Calculated properties

[MACE-MPA-0 (machine-learned potential)] (010) CO4Si surface (space group Cc, #9), 11.7 Å thick film: surface formation energy = 0.5 J m⁻²
[DFT (PBEsol)] orthorhombic PtSi, palladium replacing platinum (Pd(Pt)), 1-in-16 replacement: length of lattice vector a = 5.559 Å, b-axis length = 3.613 Å, unit-cell edge length c = 5.920 Å, mean dopant-site bond length (CN = 10) = 2.655 Å, volumetric strain based on volume per atom = -0.141 %
[DFT (PBE)] Pb4SnSeTeS3 (space group Imm2): mass per unit volume = 7.169 g/cm3, avg. NN distance r_NN = 2.968 Å, length of lattice vector a = 4.317 Å, b-axis length = 6.162 Å, unit-cell edge length c = 21.77 Å, mean bond length at the Te site for 6-fold coordination = 3.168 Å
[DFT (PBEsol)] (11-20) TiW2 surface (space group P-3m1, #164), 11.1 Å thick film: average DOS within approximately ±0.2 eV of the Fermi level = 1.048 states/eV per atom
[DFT-LDA] β-GaSe, two-dimensional structure, thickness of 2 layers: VBM depth below vacuum = 5.5 eV; vs measured: GaSe (phase not stated): ionisation energy 5.4 eV
[optB88-vdW] S4TaW (space group P-6m2, #187), antimony replacing sulfur (Sb(S)) (next to 3 W), Sb doping level: 25%: average DOS within approximately ±0.4 eV of the Fermi level = 0.652 states/eV per atom
[DFT (PBE)] rutile-type O2Si: calculated energy band gap = 5.4 eV; vs measured: optical gap 8.75 eV (single crystal, 290 K, optical absorption threshold)
[WC] (11-20) θ-NTa surface (space group P-6m2, #187), 5.9 Å thick film: calculated energy band gap = 0.0 eV; vs measured: bulk NTa (ε, hexagonal, P-62m): band gap 0 eV (a metal, no gap)
[DFT (PBEsol)] (100) AsTa surface (space group I41md, #109), 5.2 Å thick film: workfunction = 4.7 eV
[revPBE] LiMgH3 (space group R3c), (11-20) surface, 9.9 Å film: electron affinity (EA) = 2.2 eV
[DFT (PBEsol)] AlAu4 (space group R-3m, #166), germanium replacing aluminum (Ge(Al)), 1-in-7 replacement: average DOS within approximately ±0.4 eV of the Fermi level = 0.303 states/eV per atom
[PBE+D3(BJ)] SSeW (space group P-6m2, #187), molybdenum replacing tungsten (Mo(W)) (next to 6 S), 1-in-8 replacement: ΔE_sub = -0.2 eV
[DFT (PBE)] Ga2InN8Sc5 (space group P1, #1): reciprocal of the direction-averaged inverse hole effective mass = 0.527 mₑ
[DFT (PBE)] AsB6N3P2 (space group P31m, #157): compression modulus = 203 GPa
[r2SCAN meta-GGA] Al6OZr10 (space group P-31m, #162): average DOS within approximately ±0.4 eV of the Fermi level = 0.804 states/eV per atom
[MACE-MPA-0+D3(BJ) (machine-learned potential)] InTe (space group R3m, #160): cell volume per atom = 35 Å3/atom; vs measured: InTe (Fm-3m): volume 29.22 Å³/atom (diffraction)